First-principles data

crystal & symmetry & system & experiment & functional & atomic volume [Å³ per atom] \\
\hline
ScZn$_{3}$ & Fm-3m, #225 & - & - & GGA-PBEsol & 15 \\
RhPt & P4/nmm & - & - & LDA & 14 \\
fcc Ag & - & ε$_{biax}$ = +1.5% in the (111) plane & unstrained Ag (Fm-3m): volume 16.87 Å³/atom (diffraction) & optB86b-vdW & 17 \\
PtNi$_{4}$Al$_{5}$ & P4/mmm, #123 & - & - & LDA & 12 \\
Y$_{2}$ScIn$_{3}$Se$_{6}$ & C2/m, #12 & - & - & r²SCAN+SOC & 28 \\
W2S3Te & P3m1 & +2% uniaxial strain along [11-20] & - & r²SCAN+rVV10 & 20 \\
Al2Si & P-3m1 & - & - & BEEF-vdW & 19 \\
Ga2PSb & Pmn21 & - & - & r²SCAN & 24 \\
ZrIr & Cmcm & - & ZrIr (Pm-3m): volume 18.26 Å³/atom (diffraction) & GGA-PBEsol & 17 \\
YbHgSn & P6$_{3}$mc, #186 & ε$_{biax}$ = +2% in the (0001) plane & - & HSE03 & 27 \\
Ir3In & Pm-3m & - & - & optB86b-vdW & 16 \\
Nb$_{3}$Mo$_{5}$ & C2, #5 & - & - & r²SCAN+SOC & 16 \\
PdAg$_{5}$ & Cmmm, #65 & ε$_{biax}$ = +1.6% in the (100) plane & - & HSE & 17 \\
SrCaPt$_{2}$Ga$_{4}$ & Amm2, #38 & - & - & PET-OMat-S (machine-learned potential) & 21 \\
Pt2Mo-type VNi$_{2}$ & - & ε$_{biax}$ = -2.4% in the (001) plane & unstrained VNi2 (Immm): volume 11.57 Å³/atom (diffraction) & HSE12 & 11 \\
Mg$_{3}$Sc$_{4}$Ru & P4/mmm, #123 & - & - & GGA-PBEsol & 21 \\